HSE06 predicts that Ga substituting for In in Mg8Ag2In in Imm2 (1 in 4) has a ΔE_sub of -0.16 eV.
OFR2 predicts that Pb replacing In in indium(I) selenide in P-3m1 (sublattice concentration 1/18) has a D(E) averaged from about 0.4 eV below to about 0.4 eV above E_F of 0.299 states/eV per atom.
HISS predicts that a neutral vacancy on the Br sublattice in AcBr2I in Cmcm (24-site supercell) has a calculated largest spacing between adjacent energy levels near the Fermi level of 3.163 eV, a calculated energy gap between occupied and unoccupied states of 0.830 eV, a net spin magnetisation per cell of 1 μB and a highest spin moment of any atom of 0.088 μB.
r2SCAN gives YAuAl in Pnma a lattice parameter a of 7.198 Å, a b lattice parameter of 4.455 Å and a c lattice constant of 7.762 Å.
MACE-MPA-0 (machine-learned potential) predicts that the (001) surface of Ca4IrZn in C2/c (thickness t = 5.5 Å) has a surface energy of 0.35 J/m2.
N12 predicts that the (11-20) surface of LaAuAs in P63/mmc (thickness t = 6.6 Å) has a D(E) averaged from about 0.2 eV below to about 0.2 eV above E_F of 0.676 states/eV per atom.
PBEsol predicts that the (100) surface of MnPt7Si2 in I4/mmm (thickness t = 7.9 Å) (remark: not the ground state) has a work function φ of 5.19 eV.
r2SCAN predicts that Si replacing Ga (site 1 of 3) in La2Pd3InGa4 in C222 (sublattice concentration 1/12) has a D(E) averaged from about 0.4 eV below to about 0.4 eV above E_F of 0.509 states/eV per atom.
r2SCAN+SOC gives the (100) surface of Zr2AlSi2 in Immm (thickness t = 7.7 Å) (remark: doubtful: it includes the strain energy of another functional's geometry) a surface energy of 1.84 J/m2.
r2SCAN gives Tl replacing Al in ScFe4Ga4Al4 in I4/mmm (dopant: Tl, 25%) a D(E) averaged from about 0.4 eV below to about 0.4 eV above E_F of 0.492 states/eV per atom, a spin polarization around the Fermi energy of -30.28 %, a net spin magnetisation per cell of 8.038 μB and a highest spin moment of any atom of 2.276 μB.
AM05 gives the (10-11) surface of Fe2Sb3 in R-3c (thickness t = 5.2 Å) a D(E) averaged from about 0.2 eV below to about 0.2 eV above E_F of 0.937 states/eV per atom, a spin polarization around the Fermi energy of -41.46 % and a highest spin moment of any atom of 2.319 μB.
EAM (force field) predicts that TaNi3 in R-3m has a cell volume per atom of 11.9 A^3/atom. Experiment gives TaNi3 (Pmmn) a volume of 12.22 Å³/atom (diffraction).